When TaNbCN (No. 156) is calculated with r2SCAN+D3(BJ) (remark: doubtful: it includes the strain energy of another functional's geometry), the E_form is -0.49 eV/atom.

We ran AM05 on VNbN2 (No. 187) and found that its E_form is -1.22 eV/atom.

When TiRu2Ta (No. 123) is calculated with PET-OMat-S (machine-learned potential), the E_form is -0.53 eV/atom.

When CrB-type NbB (Cmcm) is calculated with DFT (PBEsol), the E_form is -0.85 eV/atom.

When HfNb3B8 (No. 191) is calculated with DFT (PBE), the E_form is -0.80 eV/atom.

When SnP3 (tin triphosphide) (No. 166) is calculated with DFT (r2SCAN), the E_form is -0.03 eV/atom.

We ran DFT (PBE) on TiTaAl2 (No. 139) and found that its E_form is -0.33 eV/atom.

We ran DFT (PBEsol) on Ta3InC (No. 221) and found that its E_form is -0.04 eV/atom.

We ran DFT (PBEsol) on NaTaP2 (No. 166) and found that its E_form is -0.52 eV/atom.

When ZrTiC (R3m) is calculated with DFT (PBE), the E_form is -0.66 eV/atom.

When Ti2AlN (P63/mmc) is calculated with PET-OMAD-S (machine-learned potential), the E_form is -1.31 eV/atom.

When InGa2PSb2 (No. 119) is calculated with PET-OMat-S (machine-learned potential), the E_form is -0.13 eV/atom.

When TiWRuC (No. 187) is calculated with WC (remark: doubtful: it includes the strain energy of another functional's geometry), the E_form is -0.38 eV/atom.

When Ti2Ga (No. 194) is calculated with PET-OMat-S (machine-learned potential), the E_form is -0.41 eV/atom. Experiment gives it a formation enthalpy of -117 kJ/mol (powder, 298 K, direct synthesis calorimetry).

We ran SevenNet-0 (machine-learned potential) on TaTiMo (No. 107) and found that its E_form is -0.27 eV/atom.

When LaLiGe (No. 186) is calculated with PET-OMAD-S (machine-learned potential), the E_form is -0.69 eV/atom.

We ran PET-OMat-S+D3(BJ) (machine-learned potential) on ScInGaN3 (No. 156) and found that its E_form is -0.69 eV/atom.

We ran DFT (r2SCAN) on TaWC (No. 156) and found that its E_form is -0.40 eV/atom.

We ran SCAN on Sc2InN3 (No. 164) (remark: doubtful: it includes the strain energy of another functional's geometry) and found that its E_form is -1.41 eV/atom.

When LiHgP (F-43m) is calculated with DFT-LDA, the E_form is -0.37 eV/atom.

When Y3CuAu2 (P-3m1) is calculated with PET-OMAD-S (machine-learned potential), the E_form is -0.65 eV/atom.

When LiMg2Ag3 (No. 164) is calculated with DFT-LDA, the E_form is -0.25 eV/atom.

When TiRuRhAl (P4mm) is calculated with PET-OMat-S (machine-learned potential), the E_form is -0.89 eV/atom.

When ordered In0.25Ga0.25Al0.5N (No. 82) is calculated with DFT (PBEsol), the E_form is -0.88 eV/atom.